{"formula": "SnSSe", "sg": "I2₁2₁2₁, orthorhombic", "case": "As substitutional on Se (AsSe), 25% As", "xc": "TASK", "calculated widest gap near the Fermi level [eV]": 1.653, "calculated gap between filled and empty levels [eV]": 1.653, "expt.": "SnSSe (alloy, P-3m1): band gap 1.59 eV (nanostructure, diffuse reflectance)"}
{"formula": "BaCdS2", "sg": "Pnma", "xc": "DD-PBE0", "calculated widest gap near the Fermi level [eV]": 2.899, "calculated gap between filled and empty levels [eV]": 2.899}